Simulation summary

[DFT (PBEsol)] potassium scandium titanium oxide (KScTi2O6) (Amm2): calculated direct band gap = 3.073 eV
[DFT (PBE)] AlBN2 (P3m1), biaxial ε∥ = -2.4%, (0001) plane: calculated direct band gap = 4.996 eV
[HSE06@PBE] rubidium calcium hydride (Rb2CaH4) (I4/mmm), biaxially strained by -3% in the (110) plane, cell otherwise fixed: calculated direct band gap = 4.468 eV
[r2SCAN meta-GGA] ordered Hf0.25Ti0.75O2 (P2), biaxial ε∥ = +2%, (001) plane: calculated direct band gap = 3.141 eV
[DFT (PBE)] TiHf2S3Se3, 2D sheet, keeping the Hf2ZrS3Se3 lattice: calculated direct band gap = 0.439 eV
[HSE06 hybrid DFT] BiInSe3, sheet, +3% biaxial strain in its plane: calculated direct band gap = 1.918 eV
[DFT-LDA] CdZnSSe (R3m): calculated direct band gap = 1.051 eV [experiment: Cd0.5Zn0.5S0.5Se0.5 (wurtzite, P63mc): band gap = 2.45 eV (film, 300 K, optical transmission)]
[PBE0] SnGeSeTe (Pmn2_1), biaxial ε∥ = +1.5%, (010) plane: calculated direct band gap = 1.519 eV
[GW (G₀W₀@PBE)] B1 SrTe, biaxial ε∥ = +1.5%, (001) plane: calculated direct band gap = 3.702 eV [experiment: unstrained SrTe (Fm-3m): smallest direct gap = 3.6 eV (optical spectroscopy)]
[SCAN] GaInBP3 (P3m1): calculated direct band gap = 0.471 eV
[DFT-LDA] rubidium gold selenide (RbAuSe) (Cmcm), biaxially strained by +4.5% in the (001) plane, cell otherwise fixed: calculated direct band gap = 1.764 eV
[GLLB-SC] gallium nitride (GaN), ε_[1-100] = +1%, uniaxial: calculated direct band gap = 2.822 eV [experiment: unstrained GaN (wurtzite, P63mc): band gap = 3.4 eV (at Γ)]
[revTPSS] Mg3GeO4 (Cm): calculated direct band gap = 2.157 eV
[HSE06@PBE] YNbO4 (P-4m2), at 6 GPa: calculated direct band gap = 4.181 eV [experiment: YNbO4 (C2/c) at ambient pressure: band gap = 4.1 eV (powder, absorption edge and luminescence excitation)]
[GW (G₀W₀@PBE)] SnPbS4 (P3m1): calculated direct band gap = 1.103 eV
[DFT (PBE)] ordered GeS0.5Se0.5, 2D sheet, under an in-plane biaxial strain of +1%: calculated direct band gap = 1.194 eV
[GLLB-SC] thallium bismuth sulfide (TlBiS2) (R-3m), at p = 2 GPa: calculated direct band gap = 1.020 eV [experiment: TlBiS2 (R-3m) at ambient pressure: band gap = 0.4 eV]
[DFT-LDA] GeSb2SeTe3, sheet: calculated direct band gap = 0.523 eV
[rev-vdW-DF2] 2H-WTe2 (P63/mmc): calculated direct band gap = 0.991 eV
[GW (G₀W₀@PBEsol)] ordered Sc0.5In0.5N (Cm): calculated direct band gap = 2.201 eV
[AM05] cubic PbTiO3 (Pm-3m), started as Pmmm: calculated direct band gap = 1.566 eV
[DFT (PBE)] phosgenite-type Pb2CO3Br2: calculated direct band gap = 2.740 eV
[rVV10] SnPS3 (Pc): calculated direct band gap = 1.992 eV
[HSE06@PBE] CdSnO3 (C2/m): calculated direct band gap = 1.844 eV [experiment: CdSnO3 (Pnma): optical gap = 3.0 eV (at an unstated temperature)]